Computed values

Q: What does PET-MAD-S 1.6 (machine-learned potential) give for ordered Sn0.125Ge0.125Si0.75 (space group Pm) (+1.5% strain along [010], no Poisson relaxation)?
A: The energy relative to the unstrained cell is 2.095 meV/atom and the uniaxial stress, positive in tension is 2.021 GPa.

Task: estimate the PBEsol result for Al3Ga2P3As2 (space group R3m).
Answer: theoretical smallest direct gap 1.283 eV

Task: estimate the PBEsol result for lithium iron oxide (Li2FeO3) (space group C2/m) (-2% equibiaxial strain in (001)).
Answer: lattice constant a 4.766 Å, lattice constant b 8.247 Å, lattice constant c 4.983 Å, density 4.216 g/cm³, mean distance to the nearest neighbour 1.912 Å and shortest distance from Li to its first shell of neighbours 1.973 Å

Task: estimate the PBE result for WGeSi (space group I4mm).
Answer: density 10.82 g/cm³, mean distance to the nearest neighbour 2.649 Å, lattice constant a 3.287 Å, lattice constant c 8.084 Å and mean distance from the W site to its 10 nearest neighbours 2.684 Å

Q: What does PBE give for silver copper nickel germanide (Ag4CuNiGe2) (space group Pmm2) (keeping the Ag4CuNiSn2 lattice)?
A: The density of states within about 0.2 eV of the Fermi level is 0.364 states/eV per atom.

Q: What does WC give for lead cadmium tin selenide (Pb3CdSn2Se6) (space group Cmmm) (keeping the Pb3CdSn2S6 lattice) (remark: doubtful)?
A: The density of states within about 0.4 eV of the Fermi level is 0.093 states/eV per atom.

Task: estimate the PBEsol result for In2Al2BAs5 (space group Cm) (-3% biaxial strain in the (001) plane).
Answer: volume 21.9 Å³/atom

Q: What does LDA give for AlB2N3 (space group Cm) (at p = 2 GPa)?
A: The mean electron mass is 0.78 m_e.

Q: What does PBEsol give for ordered MnS0.5Se0.5 (space group R-3m) (+1.5% equibiaxial strain in (0001))?
A: The lattice constant a is 3.713 Å, the lattice constant c is 17.45 Å, the density is 5.283 g/cm³, the mean distance to the nearest neighbour is 2.553 Å, the shortest distance from Mn to its first shell of neighbours is 2.512 Å and the longest distance from Mn to its first shell of neighbours is 2.674 Å.

Q: What does LDA give for ordered In0.25Ga0.25Sc0.5N (space group Pm) (remark: doubtful)?
A: The hole mass (harmonic mean over directions) is 1.662 m_e.

Q: What does PBEsol+U give for a sheet of CoCrS2I2 (on the lattice of CoCrS2Br2) (remark: doubtful)?
A: The work function is 5.20 eV.

Q: What does LDA give for lanthanum bismuth antimonide (La2BiSb3) (space group Aem2) (remark: doubtful: it includes the strain energy of another functional's geometry)?
A: The energy of formation is -0.85 eV/atom.

Q: What does LDA give for cubic perovskite ZrBaO3 (uniaxial [111] strain of +2%)?
A: The energy relative to the unstrained cell is 4.133 meV/atom and the uniaxial stress, positive in tension is 4.589 GPa.

Task: estimate the PBEsol result for potassium indium telluride (KInTe2) (space group I4/mcm) (keeping the TlInTe2 lattice).
Answer: mean electron mass 0.23 m_e

Task: estimate the PET-OMat-S (machine-learned potential) result for ruthenium cobalt palladium silicide (RuCo2PdSi8) (space group Pmmm) (at p = 12 GPa).
Answer: volume 13.3 Å³/atom

Q: What does PW91 give for ordered Sn0.25Ge0.75Se0.5S0.5 (space group Pm)?
A: The mean electron mass is 0.22 m_e.

Task: estimate the LAK result for Ti3Sn (space group Cmcm) (+1% uniaxial strain along [010]).
Answer: density of states within about 0.2 eV of the Fermi level 0.808 states/eV per atom

Q: What does PBEsol give for silver copper oxide (AgCu3O2) (space group R-3m)?
A: The lowest optical phonon at the zone centre (negative if imaginary) is 79.86 cm⁻¹.

Q: What does SevenNet-l3i5 (machine-learned potential) give for zinc tin carbide (Zn2Sn2C3) (space group R3m)?
A: The lowest optical phonon at the zone centre (negative if imaginary) is -35.86 cm⁻¹.

Q: What does PET-MAD-S 1.6 (machine-learned potential) give for ordered MgPbAs1.5P0.5 (space group R3m)?
A: The elastic constant C44 is 18.15 GPa.

Task: estimate the PBE result for PtWS2Se2 (space group P2/m).
Answer: density of states within about 0.2 eV of the Fermi level 0.553 states/eV per atom

Q: What does PBEsol give for CuAl5Se8 (space group F-43m) (remark: without LO-TO splitting)?
A: The top optical phonon is 387 cm-1.

Q: What does PBE give for Pb3HgVP4 (space group P-43m) (at 6 GPa) (remark: doubtful)?
A: The density of states within about 0.2 eV of the Fermi level is 0.479 states/eV per atom.

Task: estimate the PET-OMAD-S (machine-learned potential) result for InGa2P3 (space group P3m1) (-3.6% biaxial strain in the (11-20) plane).
Answer: volume 20.9 Å³/atom

Task: estimate the LAK result for rock-salt PbTe (space group Fm-3m).
Answer: theoretical band gap 1.37 eV
Experimentally, it has a band gap of 0.29 eV (cubic, 300 K).

Q: What does MEAM (force field) give for intermetallic Ti7V (space group P-6m2)?
A: The shear modulus (Hill average) is 42.28 GPa, the Young's modulus (Hill average) is 112.8 GPa, the elastic constant C11 is 162.4 GPa, the elastic constant C12 is 93.38 GPa, the elastic constant C13 is 74.71 GPa and the elastic constant C33 is 209.8 GPa.

Task: estimate the rev-vdW-DF2 result for GeF2 (space group P2_12_12_1).
Answer: energy of formation -2.18 eV/atom
In the lab, it shows a formation enthalpy of -157.35 kcal/mol (298 K).

Task: estimate the WC result for multilayer Ti3C2 MXene (remark: doubtful).
Answer: density of states within about 0.2 eV of the Fermi level 0.289 states/eV per atom

Q: What does PBEsol give for ordered Sc0.5In0.5N (space group I4_1/amd)?
A: The mean electron mass is 0.21 m_e.

Q: What does EAM (force field) give for face-centered cubic Ti?
A: The volume is 17.9 Å³/atom.
As measured, Ti (P63/mmc) has a volume of 17.66 Å³/atom (diffraction).

Q: What does PBE+D3 give for lanthanum bismuth aluminum oxide (LaBiAl2O6) (space group P4_2/mcm) (at p = 16 GPa)?
A: The theoretical smallest direct gap is 3.271 eV.

Q: What does PBE+D3 give for magnesium zinc oxide (Mg5ZnO6) (space group C2/m) ((001) biaxial strain, ε_∥ = +2.4%, ε_⊥ = 0) (remark: doubtful)?
A: The hole mass (harmonic mean over directions) is 2.181 m_e.